DFT results

PBE predicts that KBiZr2O6 (C2/m, monoclinic) has an a of 11.89 Å, a b-axis length of 5.795 Å, a unit cell dimension c of 5.941 Å, a density of 4.670 g/cm3, an average nearest-neighbor distance of 2.110 Å and a β (conventional cell) of 113.9 degrees.
PBE predicts that TiAs (P63/mmc) (-2% biaxial strain in the (0001) plane) has an a of 3.578 Å, a unit cell dimension c of 12.32 Å, a density of 5.969 g/cm3, an average nearest-neighbor distance of 2.551 Å, a shortest As–neighbor distance in the first coordination shell of 2.524 Å and a largest As–ligand distance in the first coordination shell of 2.632 Å. In experiments on unstrained TiAs (B_i, P63/mmc), a = 3.64, c = 12.05 Å.
PBEsol gives SnGeSi4O12 (C2, monoclinic) (-2.4% biaxial strain in the (001) plane) an a of 8.667 Å, a b-axis length of 4.786 Å, a unit cell dimension c of 11.33 Å, a density of 3.502 g/cm3, an average nearest-neighbor distance of 1.651 Å and a shortest Ge–neighbor distance in the first coordination shell of 1.740 Å.
LDA predicts that Hf3SnO8 (P-43m, cubic) (at 10 GPa) has an a of 4.973 Å, a density of 10.56 g/cm3, an average nearest-neighbor distance of 2.024 Å, a shortest O–neighbor distance in the first coordination shell of 1.954 Å, a largest O–ligand distance in the first coordination shell of 2.073 Å and a volume change of -3.559 %.
PBE predicts that Ga2PN (P-4m2, tetragonal) (at 4 GPa) has an a of 3.528 Å, a unit cell dimension c of 4.957 Å, a density of 4.964 g/cm3, an average nearest-neighbor distance of 2.102 Å, a shortest Ga–neighbor distance in the first coordination shell of 2.042 Å and a largest Ga–ligand distance in the first coordination shell of 2.283 Å.
PBEsol gives Li2FeCuO4 (I-4m2, tetragonal) an a of 4.030 Å, a unit cell dimension c of 8.284 Å, a density of 4.869 g/cm3 and an average nearest-neighbor distance of 1.945 Å.
PBE predicts that PbSiC2 (P3m1, trigonal) (-2% biaxial strain in the (0001) plane) has an a of 3.339 Å, a unit cell dimension c of 5.742 Å, a density of 7.769 g/cm3, an average nearest-neighbor distance of 1.970 Å, a shortest Pb–neighbor distance in the first coordination shell of 2.177 Å and a largest Pb–ligand distance in the first coordination shell of 2.321 Å.
PBE predicts that CdZn5O6 (Cm, monoclinic) (+1.6% biaxial strain in the (100) plane) has an a of 17.15 Å, a b-axis length of 3.376 Å, a unit cell dimension c of 5.463 Å, a density of 5.620 g/cm3, an average nearest-neighbor distance of 2.019 Å and a shortest Cd–neighbor distance in the first coordination shell of 2.179 Å.
PBEsol predicts that GaAlB2N4 (Cm, monoclinic) (+1.5% uniaxial strain along [001]) has an a of 10.53 Å, a b-axis length of 2.818 Å, a unit cell dimension c of 5.090 Å, a density of 4.344 g/cm3, an average nearest-neighbor distance of 1.668 Å and a shortest B–neighbor distance in the first coordination shell of 1.525 Å.
PBEsol predicts that rutile SnO2 (P42/mnm) has an a of 4.773 Å, a unit cell dimension c of 3.217 Å, a density of 6.830 g/cm3 and an average nearest-neighbor distance of 2.067 Å. In experiments on it, a = 4.737, c = 3.186 Å (rutile, diffraction) and the density is 6.99 g/cm³.
PBEsol gives Ba2TaSnO6 (P4/mmm) (+2.4% biaxial strain in the (001) plane) an a of 4.248 Å, a unit cell dimension c of 8.311 Å, a density of 7.422 g/cm3, an average nearest-neighbor distance of 2.232 Å, a shortest Ta–neighbor distance in the first coordination shell of 1.937 Å and a largest Ta–ligand distance in the first coordination shell of 2.124 Å.
PBE predicts that W2MoO9 (P-3m1, trigonal) (+1% biaxial strain in the (0001) plane) has an a of 5.470 Å, a unit cell dimension c of 6.556 Å, a density of 5.940 g/cm3, an average nearest-neighbor distance of 1.918 Å, a shortest W–neighbor distance in the first coordination shell of 1.923 Å and a largest W–ligand distance in the first coordination shell of 1.923 Å.
PBE predicts that Pt4CuAl10 (I4/mmm, tetragonal) (+1.2% uniaxial strain along [110]) has an a of 4.190 Å, a unit cell dimension c of 29.57 Å, a density of 7.124 g/cm3, an average nearest-neighbor distance of 2.559 Å, a shortest Pt–neighbor distance in the first coordination shell of 2.566 Å and a largest Pt–ligand distance in the first coordination shell of 2.577 Å.
PBE predicts that CSi2O6 (C222, orthorhombic) (at 12 GPa) has an a of 4.749 Å, a b-axis length of 8.016 Å, a unit cell dimension c of 5.213 Å, a density of 2.748 g/cm3 and an average nearest-neighbor distance of 1.467 Å.
PBEsol predicts that Ba3Au2 (R-3, rhombohedral) (at 3 GPa) has an a of 9.600 Å, a unit cell dimension c of 18.26 Å, a density of 8.264 g/cm3, a shortest Ba–neighbor distance in the first coordination shell of 3.169 Å and a volume change of -9.793 %.
r2SCAN predicts that AgTlTe2 (I-4m2, tetragonal) has an a of 3.579 Å, a unit cell dimension c of 18.73 Å, a density of 7.859 g/cm3 and an average nearest-neighbor distance of 2.993 Å. When it is measured, a = 3.92, c = 15.22 Å (diffraction).
PBE+U gives Fe5BiO8 (R-3m, rhombohedral) an a of 6.206 Å and a unit cell dimension c of 15.41 Å.
PBE gives NaLaSn2O6 (P4/mmm, tetragonal) an a of 4.064 Å, a unit cell dimension c of 8.255 Å, a density of 6.032 g/cm3 and an average nearest-neighbor distance of 2.198 Å.
PBE gives MgCd2Zn2Te5 (C2/m, monoclinic) an a of 13.32 Å, a b-axis length of 5.968 Å, a unit cell dimension c of 9.423 Å, a density of 6.352 g/cm3, an average nearest-neighbor distance of 2.901 Å and a β (conventional cell) of 134.7 degrees.
PBEsol predicts that ScAlN2 (R-3m) has an a of 3.032 Å, a unit cell dimension c of 14.68 Å, a density of 4.261 g/cm3, an average nearest-neighbor distance of 2.111 Å, a shortest N–neighbor distance in the first coordination shell of 2.085 Å and a largest N–ligand distance in the first coordination shell of 2.189 Å.
PBE+U gives Ca2Ni3O5 (Immm, orthorhombic) an a of 3.134 Å, a b-axis length of 4.033 Å and a unit cell dimension c of 18.34 Å.
PBE predicts that ScNbO4 (P-4m2) (at 4 GPa) has an a of 3.496 Å, a unit cell dimension c of 5.194 Å, a density of 5.279 g/cm3, an average nearest-neighbor distance of 2.009 Å, a shortest O–neighbor distance in the first coordination shell of 1.973 Å and a largest O–ligand distance in the first coordination shell of 2.046 Å.
PBE+U gives Eu2FeB4 (Ibam, orthorhombic) an a of 8.124 Å, a b-axis length of 11.37 Å and a unit cell dimension c of 5.444 Å.
LDA predicts that Bi4S3Te3 (Immm, orthorhombic) (at 2 GPa) has an a of 3.781 Å, a b-axis length of 5.981 Å, a unit cell dimension c of 23.20 Å, a density of 8.326 g/cm3, an average nearest-neighbor distance of 2.878 Å and an average first-shell bond length around the Bi site of 2.948 Å.
rev-vdW-DF2 gives CoTaS4 (P-6m2, hexagonal) (at 0.5 GPa) an a of 3.279 Å, a unit cell dimension c of 11.27 Å, a density of 5.824 g/cm3, an average nearest-neighbor distance of 2.359 Å and an average distance from the Co site to its 6 nearest neighbors of 2.251 Å.
rev-vdW-DF2 predicts that Ge3Br2I4 (P-3m1, trigonal) (-2% biaxial strain in the (0001) plane) has an a of 4.087 Å, a unit cell dimension c of 20.47 Å, a density of 4.965 g/cm3, an average nearest-neighbor distance of 2.942 Å, a shortest Ge–neighbor distance in the first coordination shell of 2.847 Å and a largest Ge–ligand distance in the first coordination shell of 2.990 Å.
PBEsol predicts that VTaO4 (P-4m2, tetragonal) (at 4.5 GPa) has an a of 3.409 Å, a unit cell dimension c of 4.944 Å, a density of 8.551 g/cm3, an average nearest-neighbor distance of 1.984 Å and an average distance from the V site to its 4 nearest neighbors of 1.995 Å.
PBE+D3(BJ) predicts that NbMo3S8 (P-6m2) has an a of 3.186 Å, a unit cell dimension c of 23.97 Å, a density of 5.023 g/cm3 and an average nearest-neighbor distance of 2.415 Å.
PBEsol predicts that MoRu (P-6m2, hexagonal) (+1.6% biaxial strain in the (0001) plane) has an a of 2.783 Å, a unit cell dimension c of 4.356 Å, a density of 11.19 g/cm3, an average nearest-neighbor distance of 2.707 Å, a shortest Mo–neighbor distance in the first coordination shell of 2.707 Å and a largest Mo–ligand distance in the first coordination shell of 2.783 Å.
PBE predicts that Nb5Si3 (P63/mcm) (at 6 GPa) has an a of 7.492 Å, a unit cell dimension c of 5.216 Å, a density of 7.189 g/cm3, an average nearest-neighbor distance of 2.590 Å, a shortest Nb–neighbor distance in the first coordination shell of 2.584 Å and a largest Nb–ligand distance in the first coordination shell of 3.228 Å. Experiment gives Nb5Si3 (hexagonal, P63/mcm) at ambient pressure a = 7.521, c = 5.238 Å (stabilized by carbon, nitrogen and boron) and a density of 7.05 g/cm³ (stabilized by carbon, nitrogen and boron).
PBEsol predicts that Li2PdIn (F-43m) (+2.25% uniaxial strain along [111]) has an a of 6.330 Å, a density of 6.161 g/cm3, an average nearest-neighbor distance of 2.720 Å, a shortest Pd–neighbor distance in the first coordination shell of 2.716 Å, a largest Pd–ligand distance in the first coordination shell of 2.813 Å and a mean transverse strain ε_trans of -0.549 %.
PBE predicts that Nb7MoN8 (Pmm2, orthorhombic) (+1.6% biaxial strain in the (010) plane) has an a of 3.019 Å, a b-axis length of 11.03 Å, a unit cell dimension c of 5.227 Å, a density of 8.187 g/cm3, an average nearest-neighbor distance of 2.215 Å and a shortest N–neighbor distance in the first coordination shell of 2.199 Å.